DFT results

| Compound | Space group | Case | Functional | Remark | Result | lab value |
|---|---|---|---|---|---|---|
| Mg1 Pb2 Se5 Sn2 | R3m | on the lattice of MgCd2Sn2Se5 | r2SCAN meta-GGA | - | lowest optical phonon at the zone centre (negative if imaginary) 43.93 cm⁻¹ | - |
| N4 Ta3 W1 | P-6m2 | - | r2SCAN meta-GGA | - | volume 10.6 Å³ per atom | - |
| S4 Sn1 W1 | P-6m2 | - | HSE06+D3(BJ) | - | calculated band gap 0.56 eV | - |
| rock-salt SnS | Fm-3m | - | DFT (PBEsol) | without LO-TO splitting | top optical phonon 37 cm⁻¹ | - |
| gallium(III) phosphide | - | - | DD-RSH-CAM | - | calculated band gap 2.23 eV | band gap = 2.24 eV (sphalerite, 298 K) |
| chalcopyrite zinc germanium diarsenide | I-42d | - | PET-OMAD-S (machine-learned potential) | - | volume 22.4 Å³ per atom | volume = 22.40 Å³/atom (diffraction) |
| Cd1 Hg1 S2 | Cm | on the lattice of MgHgS2 | DD-RSH-CAM | - | calculated band gap 1.61 eV | - |
| Ir2TiAl4 | R-3m | - | r²SCAN+rVV10+SOC | - | density of states within about 0.2 eV of the Fermi level 0.305 states/eV per atom | - |
| Al2 N3 Sc1 | Imm2 | - | PET-OMAD-S (machine-learned potential) | without LO-TO splitting | top optical phonon 674 cm⁻¹ | - |
| Al3 Sb1 Te2 | C2/m | - | r2SCAN meta-GGA | - | density of states within about 0.4 eV of the Fermi level 0.272 states/eV per atom | - |
| Ru3 V1 | P63/mmc | - | DFT (PBEsol) | - | density of states within about 0.2 eV of the Fermi level 1.355 states/eV per atom | - |
| 2H-gold | - | - | BEEF-vdW | - | volume 18.7 Å³ per atom | volume = 17.77 Å³/atom (diffraction) |
| B1 N2 Na2 Rb1 | I4/mmm | on the lattice of KNa2BN2 | DD-r²SCANH | - | calculated band gap 4.92 eV | - |
| Mg2 Se1 Te1 | R-3m | - | DFT (PBEsol) | - | lowest optical phonon at the zone centre (negative if imaginary) 78.79 cm⁻¹; mean electronic relative permittivity 7.941; long-wavelength refractive index (mean over directions) 2.818 | - |
| Be2 Mg1 Se4 Zn1 | I-4 | - | DFT (PBEsol) | - | calculated band gap 2.59 eV | - |
| Al3 Fe6 Si2 V1 | Cmmm | -0.8% uniaxial strain along [001] | r2SCAN meta-GGA | - | volume 10.9 Å³ per atom | - |